First-principles data

- pyrite-type PdS$_2$: r²SCAN average volume per atom 17 Å³/atom [lab value: PdS2 (Pbca): volume 18.99 Å³/atom (diffraction)]
- In$_2$Se (P6$_3$/mmc), In-site Pb (PbIn), 1 in 16: r²SCAN substitution energy 0.5 eV